Computed values

formula  symmetry  case  theory  remark  result  measured
Ag2KCs3P2  Pm  -  PBEsol  without LO-TO splitting  top optical phonon 293 cm⁻¹  -
B2AsN  P-4m2  biaxially strained by +1.5% in the (001) plane, cell otherwise fixed  GFN1-xTB (tight binding)  -  lowest optical phonon at the zone centre (negative if imaginary) 292.1 cm⁻¹  -
BiCaO3  R3  -  r2SCAN  -  static permittivity 18  -
WZnF6  R-3  -  r2SCAN  -  lowest optical phonon at the zone centre (negative if imaginary) 119.5 cm⁻¹  -
TiLa2SrO6  R-3  -  PBEsol  -  lowest optical phonon at the zone centre (negative if imaginary) 111.0 cm⁻¹; mean electronic relative permittivity 5.061; mean lattice thermal conductivity at 300 K 2.352 W/(m K); lattice thermal conductivity across the c axis at 300 K 2.423 W/(m K); lattice thermal conductivity along the c axis at 300 K 2.210 W/(m K); mean lattice thermal conductivity at 300 K with a single isotope of each element 2.352 W/(m K)  -
AlGaVTi  Pmmm  -  PBEsol  -  transverse speed of sound in a polycrystal 3.485 km/s; elastic Debye temperature 475.1 K  -
Pt2Mo  Immm  uniaxial strain ∥ [100]: -0.5%  MEAM (force field)  -  volume 15 Å³ per atom  unstrained Pt2Mo (Immm): volume = 15.06 Å³/atom (diffraction)
MoNbSi  Ima2  -  PBEsol  without LO-TO splitting  top optical phonon 449 cm⁻¹  -
GaZnTaHf  I-4m2  -  LDA  without LO-TO splitting  top optical phonon 229 cm⁻¹  -
Heusler YCu2In  Fm-3m  -  PBEsol  -  calculated band gap 0.0 eV  -
B1 HfN  -  uniaxial strain ∥ [111]: -0.8%  PBEsol  -  resistivity from phonons at 300 K (in the basal plane) 10.92 μΩ cm; resistivity from phonons at 300 K (along c) 11.00 μΩ cm; electron-phonon coupling constant λ 0.710; electrons' mean free path at 300 K 6.107 nm  unstrained HfN (fcc, Fm-3m): resistivity = 33 μΩ cm; unstrained HfN (rock-salt, Fm-3m): resistivity = 33 μΩ cm (bulk, approximate)
GeO  P213  -  PBEsol  -  lowest optical phonon at the zone centre (negative if imaginary) 113.7 cm⁻¹; mean lattice thermal conductivity at 300 K 6.166 W/(m K); mean lattice thermal conductivity at 300 K with a single isotope of each element 6.267 W/(m K)  -
CoLi3O4  Cmmm  keeping the Li3IrO4 lattice  HSE06  -  largest spin moment on one atom 1.695 μB  -
Au2Ta  I4/mmm  -  r2SCAN  -  energy of formation 0.0 eV per atom  -
Al5MoTi2  Pmmm  -  MS-B86bl  -  density of states within about 0.2 eV of the Fermi level 0.581 states/eV per atom  -
ZrAsSe  Immm  -  LDA  -  lowest optical phonon at the zone centre (negative if imaginary) 109.1 cm⁻¹  -
In2GaAsBi2  Cm  -  r2SCAN  -  calculated band gap 0.0 eV  -
InAlO3  R3c  -  PBEsol  without LO-TO splitting  top optical phonon 675 cm⁻¹  -
r-BN  R3m  at 1.5 GPa  r²SCAN+rVV10  -  volume 8 Å³ per atom  BN (F-43m) at ambient pressure: volume = 5.91 Å³/atom (diffraction)
Au3Pd  Imm2  -  PBEsol  -  mean distance from Au to its 12 nearest neighbours 2.850 Å  -
Sc2B2O4SeS  Cm  keeping the Y2B2O4SeS lattice  LDA  -  calculated band gap 1.8 eV  -
ordered GeS0.5Te0.5  Pmn21  -  LDA  -  calculated smallest direct gap 0.646 eV  -
B2 ZnLu  -  -  r2SCAN  -  volume 21 Å³ per atom  volume = 21.27 Å³/atom (diffraction)
Ti3Pt  P63/mmc  -  TM  -  density of states within about 0.2 eV of the Fermi level 1.242 states/eV per atom  -
tetragonal CuSrO2  -  -  PBEsol+DMFT  -  largest lasting moment of a d shell in the paramagnet 0.149 μB; largest instantaneous moment of a d shell 0.747 μB; mass enhancement of the quasiparticles 1.561  -
Hf4NiSi  I422  -  r2SCAN  -  resistivity at 300 K 105 μΩ cm  -
ordered BaAs1.25P1.75  P1  -  LDA  -  mean electron mass 0.62 electron masses  -
HRhS2  Pmn21  +2% biaxial strain in the (010) plane  PET-OMAD-S+D3(BJ) (machine-learned potential)  doubtful: it relaxed to a cell whose proportions differ from the given one's by over 8%  lowest optical phonon at the zone centre (negative if imaginary) 101.8 cm⁻¹  -
ZnPdNiIn  F-43m  -  BLYP  -  volume 16 Å³ per atom  -
SnMgCuAgTe4  I-4  -  r2SCAN  -  calculated smallest direct gap 0.349 eV  -
Mg4Cd2S3Se3  P3m1  -  DD-PBE0  -  calculated smallest direct gap 2.915 eV  -
Zn2PdLaSi  I4mm  -  PBEsol  -  bulk modulus 100 GPa  -